Computed values

famatinite Cu3SbS4
functional: DFT-r2SCAN
unit cell dimension a: 5.370 Å
unit-cell edge length c: 10.74 Å
crystallographic density D_x: 4.723 g/cm^3
nearest-neighbor distance averaged over all atoms: 2.307 Å
experiment: a = 5.38 Å (X-ray powder photographs), density = 4.57 g/cm³ (famatinite)

cubic aluminium arsenide
functional: DFT-r2SCAN
unit cell dimension a: 5.678 Å
crystallographic density D_x: 3.697 g/cm^3
nearest-neighbor distance averaged over all atoms: 2.459 Å
shortest center-to-vertex distance in the Al coordination polyhedron: 2.459 Å
longest Al–neighbour distance in the first coordination sphere: 2.459 Å
experiment: a = 5.661 Å (zincblende, 298 K), density = 3.7 g/cm³ (zincblende, 298 K)

scandium orthoniobate (ScNbO4) (C2/m, #12), +1.6% (001) biaxial strain
functional: DFT-HSE06
unit cell dimension a: 13.06 Å
lattice parameter b: 3.952 Å
unit-cell edge length c: 6.778 Å
crystallographic density D_x: 4.016 g/cm^3
nearest-neighbor distance averaged over all atoms: 1.933 Å
shortest center-to-vertex distance in the Nb coordination polyhedron: 1.790 Å

MnCo2Ge (Fm-3m)
functional: DFT-r2SCAN
unit cell dimension a: 5.685 Å
crystallographic density D_x: 8.872 g/cm^3
nearest-neighbor distance averaged over all atoms: 2.462 Å
shortest center-to-vertex distance in the Ge coordination polyhedron: 2.462 Å
longest Ge–neighbour distance in the first coordination sphere: 2.462 Å
experiment: a = 5.748 Å

LaAlTe2 (P1, #1)
functional: DFT-PBEsol
unit cell dimension a: 4.369 Å
lattice parameter b: 4.398 Å
unit-cell edge length c: 6.251 Å
crystallographic density D_x: 6.211 g/cm^3
nearest-neighbor distance averaged over all atoms: 2.863 Å
mean interatomic distance between lanthanum and its 9 nearest neighbouring atoms: 3.258 Å

Bi2In2S5O (P1, #1)
functional: DFT-r2SCAN
unit cell dimension a: 6.466 Å
lattice parameter b: 6.641 Å
unit-cell edge length c: 6.862 Å
crystallographic density D_x: 5.843 g/cm^3
nearest-neighbor distance averaged over all atoms: 2.382 Å
shortest center-to-vertex distance in the O coordination polyhedron: 2.116 Å

HfZr2TiN4 (Cmmm, #65)
functional: DFT-r2SCAN
remark: doubtful: the k-mesh, or the interpolation on it, may be too coarse
unit cell dimension a: 6.347 Å
lattice parameter b: 8.999 Å
unit-cell edge length c: 3.191 Å

ZrTi3N2 (Amm2)
functional: DFT-r2SCAN
unit cell dimension a: 3.098 Å
lattice parameter b: 6.997 Å
unit-cell edge length c: 7.328 Å
crystallographic density D_x: 5.496 g/cm^3
nearest-neighbor distance averaged over all atoms: 2.108 Å

Nb3Au2 (I4/mmm, #139)
functional: DFT-r2SCAN
unit cell dimension a: 3.402 Å
unit-cell edge length c: 15.29 Å
crystallographic density D_x: 12.63 g/cm^3
nearest-neighbor distance averaged over all atoms: 2.845 Å
shortest center-to-vertex distance in the Nb coordination polyhedron: 2.843 Å
longest Nb–neighbour distance in the first coordination sphere: 3.402 Å
experiment: a = 3.38, c = 15.18 Å (diffraction)

NbRuIrCo (Pmmm, #47), -1.6% (001) biaxial strain
functional: DFT-r2SCAN
unit cell dimension a: 3.703 Å
lattice parameter b: 3.732 Å
unit-cell edge length c: 3.912 Å
crystallographic density D_x: 13.67 g/cm^3
nearest-neighbor distance averaged over all atoms: 2.629 Å
shortest center-to-vertex distance in the Nb coordination polyhedron: 2.629 Å

NbSe2IBr (P-1, #2)
functional: r²SCAN+D3(BJ)
unit cell dimension a: 6.782 Å
lattice parameter b: 6.936 Å
unit-cell edge length c: 7.717 Å
crystallographic density D_x: 5.420 g/cm^3
nearest-neighbor distance averaged over all atoms: 2.584 Å

MgZn2F6 (P-31m, #162), P = 16 GPa
functional: DFT-r2SCAN
unit cell dimension a: 4.963 Å
unit-cell edge length c: 4.156 Å
crystallographic density D_x: 5.040 g/cm^3
nearest-neighbor distance averaged over all atoms: 1.936 Å
shortest center-to-vertex distance in the F coordination polyhedron: 1.926 Å
longest F–neighbour distance in the first coordination sphere: 1.972 Å

La4Ag3Zn (P4/mmm, #123)
functional: DFT-r2SCAN
unit cell dimension a: 3.810 Å
unit-cell edge length c: 15.11 Å
crystallographic density D_x: 7.150 g/cm^3
nearest-neighbor distance averaged over all atoms: 3.276 Å
shortest center-to-vertex distance in the La coordination polyhedron: 3.242 Å
longest La–neighbour distance in the first coordination sphere: 3.838 Å

CdZn4S2Te3 (R3m, #160), +1.6% (10-10) biaxial strain
functional: DFT-HSE06
unit cell dimension a: 4.193 Å
unit-cell edge length c: 52.32 Å
crystallographic density D_x: 5.063 g/cm^3
nearest-neighbor distance averaged over all atoms: 2.502 Å
shortest center-to-vertex distance in the S coordination polyhedron: 2.357 Å
longest S–neighbour distance in the first coordination sphere: 2.587 Å

Mg3Pb4S7 (R-3m), +1.5% uniaxial strain along [0001]
functional: DFT-r2SCAN
unit cell dimension a: 3.942 Å
unit-cell edge length c: 71.13 Å
crystallographic density D_x: 5.861 g/cm^3
nearest-neighbor distance averaged over all atoms: 2.815 Å
shortest center-to-vertex distance in the Mg coordination polyhedron: 2.675 Å
longest Mg–neighbour distance in the first coordination sphere: 2.712 Å

Rh2O3(II)-type indium sesquioxide
functional: DFT-HSE06
unit cell dimension a: 7.968 Å
lattice parameter b: 5.501 Å
unit-cell edge length c: 5.597 Å
crystallographic density D_x: 7.517 g/cm^3
nearest-neighbor distance averaged over all atoms: 2.136 Å
shortest center-to-vertex distance in the O coordination polyhedron: 2.130 Å
experiment: a = 7.929, b = 5.482, c = 5.59 Å (powder, on the paper's own axes); In2O3 (cubic, Ia-3): density = 7040 kg/m³

CBrN (Pmmn, #59), P = 6 GPa
functional: HSE06+D3
unit cell dimension a: 3.526 Å
lattice parameter b: 5.159 Å
unit-cell edge length c: 5.560 Å
crystallographic density D_x: 3.478 g/cm^3
nearest-neighbor distance averaged over all atoms: 1.358 Å
shortest center-to-vertex distance in the N coordination polyhedron: 1.155 Å
experiment: CBrN (Pmmn) at ambient pressure: density = 2.01 g/cm³ (291 K)

SrMg2Bi2 (I4/mmm, #139), -1% (001) biaxial strain
functional: DFT-HSE06
unit cell dimension a: 4.516 Å
unit-cell edge length c: 14.97 Å
crystallographic density D_x: 6.027 g/cm^3
nearest-neighbor distance averaged over all atoms: 3.094 Å
shortest center-to-vertex distance in the Sr coordination polyhedron: 3.693 Å
longest Sr–neighbour distance in the first coordination sphere: 3.693 Å

Zr2InAl (I-4m2, #119)
functional: DFT-r2SCAN
unit cell dimension a: 4.168 Å
unit-cell edge length c: 9.717 Å
crystallographic density D_x: 6.380 g/cm^3
nearest-neighbor distance averaged over all atoms: 2.947 Å

CsNa2Bi (Pmmn, #59)
functional: DFT-HSE06
unit cell dimension a: 5.512 Å
lattice parameter b: 7.658 Å
unit-cell edge length c: 7.841 Å
crystallographic density D_x: 3.892 g/cm^3
nearest-neighbor distance averaged over all atoms: 3.449 Å
shortest center-to-vertex distance in the Cs coordination polyhedron: 4.100 Å

Nb2Os (P-3m1, #164)
functional: DFT-r2SCAN
unit cell dimension a: 4.537 Å
unit-cell edge length c: 5.548 Å
crystallographic density D_x: 12.63 g/cm^3
nearest-neighbor distance averaged over all atoms: 2.764 Å

fluorite-type barium difluoride, initially fluorite-type
functional: DFT-r2SCAN
unit cell dimension a: 6.187 Å
crystallographic density D_x: 4.917 g/cm^3
nearest-neighbor distance averaged over all atoms: 2.679 Å
minimum nearest-neighbour distance for Ba: 2.679 Å
experiment: a = 6.2 Å (cubic, 300 K), density = 4.89 g/cm³ (fluorite, single crystal)

Ru2NiAl3 (P-3m1, #164), P = 5 GPa
functional: DFT-r2SCAN
unit cell dimension a: 4.133 Å
unit-cell edge length c: 5.042 Å
crystallographic density D_x: 7.608 g/cm^3
nearest-neighbor distance averaged over all atoms: 2.500 Å
shortest center-to-vertex distance in the Ru coordination polyhedron: 2.490 Å
longest Ru–neighbour distance in the first coordination sphere: 2.552 Å

Na2TlPSe4 (I-42m)
functional: DFT-r2SCAN
unit cell dimension a: 7.424 Å
unit-cell edge length c: 8.238 Å
crystallographic density D_x: 4.368 g/cm^3
nearest-neighbor distance averaged over all atoms: 2.529 Å